{"formula": "SiHI3", "sg": "P63", "case": "at 2 GPa", "xc": "HSE06+D3", "V/N [Å³ per atom]": 32}
{"formula": "orthorhombic Cu2GeS3", "sg": "Imm2, #44", "xc": "PET-OMat-S (machine-learned potential)", "V/N [Å³ per atom]": 19}
{"formula": "orthorhombic ordered Ga0.75Al0.25P0.25As0.75", "sg": "Pmm2, #25", "case": "uniaxial strain ∥ [100]: -1.5%", "xc": "PBEsol+D3(BJ)", "V/N [Å³ per atom]": 22}
{"formula": "orthorhombic Ni4Au5Pd", "sg": "Cmmm, #65", "xc": "HSEsol", "remark": "doubtful", "V/N [Å³ per atom]": 15}
{"formula": "monoclinic ZnBr3", "sg": "C2, #5", "xc": "DFT-PBEsol", "V/N [Å³ per atom]": 32}
{"formula": "rhombohedral Mo2PbTl2O8", "sg": "R-3m, #166", "xc": "DFT-r2SCAN", "V/N [Å³ per atom]": 18}
{"formula": "orthorhombic Au3Zr", "sg": "Pmmn, #59", "xc": "EAM (force field)", "remark": "doubtful: it relaxed to a cell whose proportions differ from the given one's by over 8%", "V/N [Å³ per atom]": 19}
{"formula": "AlB2-type CrB2", "sg": "P6/mmm", "case": "+2% biaxial strain in the (0001) plane", "xc": "DFT-PBEsol", "V/N [Å³ per atom]": 7, "expt.": "unstrained CrB2 (P6/mmm): volume = 7.82 Å³/atom (diffraction)"}
{"formula": "MgS", "sg": "P63mc", "xc": "MACE-MPA-0 (machine-learned potential)", "V/N [Å³ per atom]": 23, "expt.": "MgS (Fm-3m): volume = 17.61 Å³/atom (diffraction)"}
{"formula": "tetragonal AlMg3Pd4", "sg": "P4/mmm, #123", "case": "P4/mmm-ordered, unlike-pair fraction 33%", "xc": "mBEEF", "V/N [Å³ per atom]": 15}
{"formula": "tetragonal FeLa2BaS5", "sg": "I4/mcm, #140", "case": "(101)-layered antiferromagnetic order", "xc": "DFT-r2SCAN", "V/N [Å³ per atom]": 24}
{"formula": "monoclinic ordered In0.5Ga0.5Al2NAs2", "sg": "C2/m, #12", "xc": "PET-OMat-S (machine-learned potential)", "V/N [Å³ per atom]": 16}
{"formula": "monoclinic SnNbHf2S8", "sg": "P2/m, #10", "case": "uniaxial strain ∥ [001]: -2%", "xc": "HSE06+D3(BJ)", "V/N [Å³ per atom]": 20}
{"formula": "cubic SmNaTl2Cl6", "sg": "Fm-3m, #225", "xc": "DFT-r2SCAN", "V/N [Å³ per atom]": 30}
{"formula": "orthorhombic Cd2SbPO6", "sg": "Cmcm, #63", "xc": "PET-OMat-S (machine-learned potential)", "V/N [Å³ per atom]": 15}
{"formula": "face-centered cubic Pd", "xc": "EAM (force field)", "V/N [Å³ per atom]": 15, "expt.": "volume = 14.71 Å³/atom (diffraction)"}
{"formula": "trigonal TlHgCsCl6", "sg": "P312, #149", "xc": "DFT-HSE06", "V/N [Å³ per atom]": 36}
{"formula": "GeO2", "sg": "I41/amd", "xc": "DFT-PBEsol", "V/N [Å³ per atom]": 11, "expt.": "GeO2 (P42/mnm): volume = 9.23 Å³/atom (diffraction)"}
{"formula": "tetragonal AlLuH4F2", "sg": "I4/mmm, #139", "xc": "DFT-HSE06", "V/N [Å³ per atom]": 14}
{"formula": "rhombohedral AlMgAg2Sc4", "sg": "R-3m, #166", "xc": "DFT-r2SCAN", "V/N [Å³ per atom]": 21}
{"formula": "hexagonal Ga5PtLa3", "sg": "P-62m, #189", "xc": "DFT-PBEsol", "V/N [Å³ per atom]": 22}
{"formula": "hexagonal Fe6MnGe", "sg": "P-6m2, #187", "case": "uniaxial strain ∥ [11-20]: +2.4%", "xc": "SevenNet-0 (machine-learned potential)", "V/N [Å³ per atom]": 12}
{"formula": "rhombohedral Al3In4P4As3", "sg": "R3m, #160", "xc": "MACE-MPA-0 (machine-learned potential)", "V/N [Å³ per atom]": 25}
{"formula": "LuInCl6", "sg": "C2", "xc": "rev-vdW-DF2", "V/N [Å³ per atom]": 27}